Computed values

PET-OMAD-S (machine-learned potential) gives Pb2SSe in #166 (+2% biaxial strain in the (11-20) plane) a mean atomic volume of 27.7 Å³/atom. revPBE+D3(BJ) predicts that Ga3InSe4 in #156 (+2.4% uniaxial strain along [11-20]) has an energy relative to the unstrained structure of 4.099 meV atom⁻¹ and an applied uniaxial stress (σ > 0 for tension) of 1.652 GPa. GFN1-xTB (tight binding) predicts that VTi2C3 in #71 (+0.5% biaxial strain in the (100) plane) has an energy relative to the unstrained structure of 0.605 meV atom⁻¹ and an average of the two in-plane principal stresses (tension taken as positive) of 2.259 GPa. DFT-PBE gives NbMoCo2 in Cmmm an electronic density of states near the Fermi level (within about 0.2 eV) of 0.929 states/eV per atom and an average v_F of 4.105 10⁵ m/s. DFT-PBEsol gives a two-dimensional structure of TiSSe a workfunction of 5.49 eV. DFT-PBEsol gives ZnMg3O4 in #221 an incompressibility of 165 GPa. MACE-MPA-0 (machine-learned potential) predicts that Sn2Se3S in #166 has a lowest optical-branch frequency at the BZ center (negative for an imaginary mode) of 49.37 cm⁻¹. DFT-PBEsol predicts that AuMn in #221 (remark: not the ground state) has an electronic density of states near the Fermi level (within about 0.2 eV) of 0.608 states/eV per atom, an average v_F of 6.209 10⁵ m/s, a spin polarization near the Fermi level of -48.34 % and a maximum site-projected spin moment of 3.730 μ_B. In the lab, AuMn (distorted CsCl type, P4/mmm) shows an ordered moment of 3.5 μB (for Mn). DFT-r2SCAN predicts that PtFe2Mn in #25 (+1% biaxial strain in the (100) plane) has a magnetic moment of 2.51 Bohr magnetons per atom. PBE+D3(BJ) gives PtTiS4 in #10 (remark: doubtful: the gap is so narrow that the bands may be inverted) a harmonic mean of the directional hole effective masses of 0.425 m₀. HSE06@PBE predicts that a two-dimensional structure of GeSb2Te4 (+1% uniaxial strain in its plane, at right angles to a shortest lattice vector) has a computed minimum direct energy gap of 0.778 eV. DFT-PBE predicts that Mg2GeO4 in #164 (+1% biaxial strain in the (0001) plane) has a mean atomic volume of 11.6 Å³/atom. Experimentally, unstrained Mg2GeO4 (Fd-3m) has a volume of 10.01 Å³/atom (diffraction). HSE03 predicts that B1 CsH has a computed minimum direct energy gap of 2.926 eV. As measured, CsH (Fm-3m) has a band gap of 4.4 eV (at zero pressure). DFT-PBEsol predicts that cubic BP (-4.5% uniaxial strain along [111]) has a low-frequency dielectric constant of 9.6. When unstrained BP (zincblende, F-43m) is measured, the static permittivity is 11 (300 K). DFT (LDA) predicts that a two-dimensional structure of SnGeSb4Te8 (+1% biaxial strain in its plane) has an electron band mass of 0.10 m₀. DFT-r2SCAN gives hexagonal close-packed Rh (+1% uniaxial strain along [0001], other dimensions held) (remark: doubtful) an average v_F of 3.903 10⁵ m/s. DFT (LDA) predicts that WGeSi in #8 (+2% uniaxial strain along [010]) has a mean atomic volume of 14.1 Å³/atom. PET-OMat-S (machine-learned potential) predicts that RhCo in P-3m1 has a lowest optical-branch frequency at the BZ center (negative for an imaginary mode) of 74.80 cm⁻¹. PBE+D3(BJ) predicts that ZrSnGe2Se8 in #25 (at 4 GPa) has an a-axis length of 3.606 angstrom, a lattice parameter b of 5.216 angstrom, a lattice parameter c of 13.96 angstrom, a D_calc of 6.244 g cm⁻³, an average nearest-neighbour interatomic distance of 2.577 angstrom and a minimum first-shell coordination distance d_min of Se of 2.477 angstrom. LAK gives cubic NbKO3 (+0.75% biaxial strain in the (001) plane) an energy relative to the unstrained structure of 1.687 meV atom⁻¹ and an average of the two in-plane principal stresses (tension taken as positive) of 3.210 GPa. DFT-r2SCAN gives SnSi2CGe2 in #8 (-1.2% biaxial strain in the (001) plane) a computed bandgap of 0.00 eV. rigid-ion Morse (force field) predicts that ZnMgO2 in #156 (-3% uniaxial strain along [11-20]) has a mean atomic volume of 11.8 Å³/atom. r2SCAN+D4 gives Al3BN4 in #215 a shear modulus (VRH average) of 159.0 GPa, a Hill-averaged Young's modulus of 389.3 GPa, a second-order elastic constant C11 of 368.8 GPa, a second-order elastic constant C12 of 168.8 GPa and a second-order elastic constant C44 of 216.9 GPa. DFT-PBEsol gives CuRuTi2 in #99 (remark: without LO-TO splitting) a highest-frequency Γ mode without LO–TO splitting of 305 cm⁻¹. DFT-PBEsol predicts that GaBNP in #156 has a D_calc of 4.452 g cm⁻³, an average nearest-neighbour interatomic distance of 1.773 angstrom, an a-axis length of 3.179 angstrom, a lattice parameter c of 5.350 angstrom and a ⟨d_NN⟩ (Ga site, 3-fold coordination) of 1.963 angstrom. PET-OMat-S (machine-learned potential) predicts that WSiC2 in #186 (at 5 GPa) has a mean atomic volume of 11.5 Å³/atom. rev-vdW-DF2 gives BAs in #42 a computed bandgap of 0.00 eV. In experiments on BAs (F-43m), the band gap is 1.8 eV (approximate value). MACE-MPA-0 (machine-learned potential) gives AlGa7As8 in #115 a mean atomic volume of 23.6 Å³/atom. DFT-PBE predicts that NiLa2SiO6 in #123 (remark: not the ground state) has an electronic density of states near the Fermi level (within about 0.2 eV) of 0.165 states/eV per atom, a spin polarization near the Fermi level of -60.13 % and a maximum site-projected spin moment of 0.395 μ_B. r2SCAN+rVV10 predicts that Zr4Hf3Si in #25 has an electronic density of states near the Fermi level (within about 0.2 eV) of 0.933 states/eV per atom. GW (G0W0 from PBE) gives half-Heusler SnPtTi (+1.5% biaxial strain in the (001) plane) a computed minimum direct energy gap of 1.724 eV. rSCAN predicts that Fe4SrRbAs4 in #12 has an electronic density of states near the Fermi level (within about 0.2 eV) of 0.571 states/eV per atom, a spin polarization near the Fermi level of -3.32 % and a maximum site-projected spin moment of 2.303 μ_B.